Calculated properties

Compound	Space group	System	Method	Remark	Result	experiment
yavapaiite-type BaZrP₂O₈	-	-	r²SCAN	-	ion-clamped dielectric constant 2.89; minimum optical vibrational frequency 43 1/cm; max. Gamma-point phonon frequency (incl. LO/TO splitting) 1191 1/cm; maximum principal refractive index n_max 1.72; maximum principal-axis Born charge Z* for Zr 5.81 e	-
LuCd2	P6/mmm	-	r²SCAN	-	magnetic moment 0.00 μB/atom	-
AgNH₃Br	No. 11	-	r2SCAN+D4	-	atomic volume 13.6 A^3/atom	volume 13.75 Å³/atom (100 K, diffraction)
SiAsCl	Pmn21	-	rev-vdW-DF2	-	magnetic moment 0.00 μB/atom	-
Al₂Ir₃Mg₂	No. 139	-	r²SCAN	-	ρ(300 K) 2.9 μΩ cm	-
Bi₂Nb₅	No. 139	-	r²SCAN	-	magnetic moment 0.00 μB/atom	-
Ga₂GeS₅	No. 44	temperature: 300	Boltzmann equation in r2SCAN	-	Tr(κ_L)/3 at 300 K from DFT (r2SCAN) and the Boltzmann transport equation 11.64 W/(m K)	-
L12 PdCu3	Pm-3m	-	r²SCAN	-	ρ(300 K) for 8 nm × 8 nm wire from r2SCAN 12.5 μΩ cm	-
SnZr₂B₂	No. 187	-	a learned potential, at 300 K with vibrations, on a structure that the potential relaxed and DFT didn't	-	volume at 300 K from a machine-learned potential including vibrational effects 14.97 A^3/atom	-
AlInPt	No. 216	-	r2SCAN, for the best-conducting or the mean polarisation	above a zero of ε1 at 2.78 eV that is too damped to count	E_pl of the lowest plasmon mode (best-conducting or average polarization) 14.71 eV	-
CaRbH₂F	No. 123	-	HSE	-	calculated min. direct gap 4.23 eV	-
TaI₃F₆	No. 5	-	r2SCAN+D4	-	atomic volume 24.5 A^3/atom	-
CdCuSb	No. 216	-	r2SCAN+rVV10	-	mean absorption cross section per unit volume of a small sphere in water at wavelengths from 700 to 1350 nm 5.0 μm² per μm³; mean absorption cross section per unit volume of a small sphere in water at wavelengths from 400 to 700 nm 7.1 μm² per μm³	-
RhTi₂	No. 139	-	r²SCAN	-	spin polarization of the current (negative for minority spin) 0.0 %; lowest Drude plasma frequency in any crystal direction 3.25 eV; intraband plasma frequency maximised over crystal directions 4.29 eV; electron mean free path–resistivity product λρ_0 15.0 10⁻¹⁶ Ω m²; best-axis ρλ product 13.0 10⁻¹⁶ Ω m²; ρ × λ (worst-case axis) 21.9 10⁻¹⁶ Ω m²	-
SrNa₂SbH	No. 131	-	r2SCAN+rVV10	-	average effective mass of the heavier carrier 0.41 m_e; contrast in directionality between electrons and holes 2.4	-
Na3Hg6Sn4F23	P1	-	r2SCAN with independent particles and HSE06's gap, where absorption reaches 1 per μm	by direct transitions alone, 0.14 eV above the indirect gap	optical absorption edge taken at α = 1 μm⁻¹ 3.37 eV	-
γ-MgH2	Pbcn	-	r²SCAN	-	magnetic moment 0.00 μB/atom	-
Ba2TiO4	Cmcm	-	r2SCAN+rVV10	-	formation energy per atom -3.35 eV atom⁻¹	Ba2TiO4 (P21/c): formation enthalpy -2243 kJ/mol (298 K)
PtLiH₂	No. 123	-	r²SCAN	-	ρ(300 K) 4.0 μΩ cm	-
LaIO₄	No. 9	-	r2SCAN+D4	-	atomic volume 15.3 A^3/atom	-
Ir₅Mg₃B₂	No. 127	-	r²SCAN	-	atomic volume 13.2 A^3/atom	-
Ta₃Mg₂RbO₁₀	No. 123	-	HSE	-	calculated E_g 2.98 eV	-
TiZrN	No. 65	-	r²SCAN	-	calculated E_g 0.00 eV	-
ThBN	Cmcm	-	r²SCAN	-	magnetic moment 0.00 μB/atom	-
AlInCdTe₄	No. 82	-	derived from G0W0 from r2SCAN	-	distance of the one-shot GW band gap from 1.7 eV 0.75 eV	-
Hf₂BN	No. 166	-	PET-OMAD, Reuss's bound at 300 K (on a structure that the potential relaxed and DFT didn't)	-	MLIP-predicted bulk modulus (Reuss average) at 300 K 200 GPa	-
AlMo₂TiC₂ MAX phase	-	-	GGA-PBEsol	-	intrinsic coherence length ξ_0 218 nm; λ⟨ω²⟩ 665 meV²; relative spread of the superconducting gap Δ_k across the Fermi surface 31 %; intrinsic London penetration depth 72 nm; logarithmic average phonon frequency ω_log 27.1 meV	-
Zn₂Se₄O₉	No. 2	-	r2SCAN+rVV10	-	D_calc 4.69 g/cm3; E_coh 3.64 eV atom⁻¹	-
PtCuAsS₂	No. 36	-	r2SCAN+rVV10	-	−ε_1/ε_2 at 633 nm 0.00; spectral reflectance at 633 nm 44 %	-
NbBa₂O₄	No. 139	wavelength: 633, thickness: 10	GGA-PBEsol	-	minimum ħω_p over polarizations 2.50 eV; spectral width of the transparent region above the lowest plasmon frequency 2.11 eV; spectral reflectance at 633 nm 5 %; −ε_1/ε_2 at 633 nm 0.00; L* 33; CIELAB red–green component -5	-
CaPoO3	R3c	-	r²SCAN	-	effective mass of electrons 1.08 m_e	-
WTeO₅	No. 9	-	r2SCAN+rVV10	-	magnetic moment 0.00 μB/atom	-